Calculated properties

Formula; Symmetry; System; experiment; Theory; Mean atomic volume [Å³ per atom]
diantimony tritelluride; R-3m; at 4 GPa; Sb2Te3 (R-3m) at ambient pressure: volume 31.24 Å³/atom (diffraction); PBE+D3; 30
Ge2 Ni1 Pt1; Pmn2_1; +3% uniaxial strain along [001]; -; PET-OMat-S (machine-learned potential); 16
B2 ruthenium monoaluminide; -; -; volume 13.39 Å³/atom (diffraction); r2SCAN; 13
As1 Ga4 N1 P2; R3m; -; -; PBEsol; 18
S4 Sn1 Zr1; P-3m1; -; -; PBE+D3(BJ); 22
bcc elemental iron; Im-3m; -; volume 11.77 Å³/atom (300 K, diffraction); optB86b-vdW; 11
Al1 Ga1 In2 O6; Cm; -; -; PBEsol; 12
Cd3 F12 Mn1 Rb4; R-3m; -; -; PBE+U; 19
Ba2 O9 Sr1 Ti3; P4mm; +1.6% biaxial strain in the (001) plane; -; PET-OMat-S+D3(BJ) (machine-learned potential); 13
calcium zirconium trioxide; R-3; -; CaZrO3 (Pm-3m): volume 12.99 Å³/atom (diffraction); rigid-ion Morse (force field); 14
LiGa3; Pm-3m; -; -; MACE-MPA-0 (machine-learned potential); 17
Mg3 Pb5 S7 Se1; R3m; +1.6% biaxial strain in the (0001) plane; -; PET-MAD-S 1.6 (machine-learned potential); 24